First-principles data

* tetragonal Hf2CN(110) surface in No. 123, slab thickness = 9.1 Å: GGA-PBE electron work function 3.0 eV
* rhombohedral carbon in No. 166, two-dimensional crystal, N = 2 layers: r²SCAN (remark: doubtful) electron work function 4.3 eV [measured: C (graphene monolayer, P63/mmc): work function = 4.4 eV (monolayer, UPS)]
* cubic molybdenum monocarbide(110) surface in No. 216, slab thickness = 9.9 Å: GGA-PBEsol electron work function 4.9 eV [measured: MoC (phase not stated): work function = 3.8 eV]
* MgIr2Si in Fm-3m, (110) surface, 8.4 Å film: optB88-vdW electron work function 4.8 eV
* FeB-type TiSi in Pnma, (010) surface, 5.4 Å film: GGA-PBEsol electron work function 4.2 eV
* ZrTiGe2 in Amm2, (010) surface, 3.9 Å film: GGA-PBE electron work function 4.0 eV
* tetragonal Cu4Zn(110) surface in No. 87, slab thickness = 12.3 Å: GGA-PBE electron work function 4.3 eV
* body-centered cubic niobium(110) surface, slab thickness = 18.7 Å: GGA-PBEsol electron work function 4.6 eV [measured: work function = 4.33 eV ((110) face, photoelectric)]
* C49 titanium disilicide(001) surface in No. 63, slab thickness = 5.4 Å: GGA-PBEsol electron work function 4.5 eV [measured: TiSi2 (Fddd): work function = 3.95 eV]
* FeSi-type PtAl(001) surface, slab thickness = 4.9 Å: r²SCAN electron work function 4.7 eV
* trigonal CoAgSb2(10-10) surface in No. 164, slab thickness = 7.0 Å: GGA-PBEsol electron work function 4.6 eV
* tetragonal ditantalum silicide(101) surface in No. 140, slab thickness = 5.8 Å: GGA-PBE electron work function 3.6 eV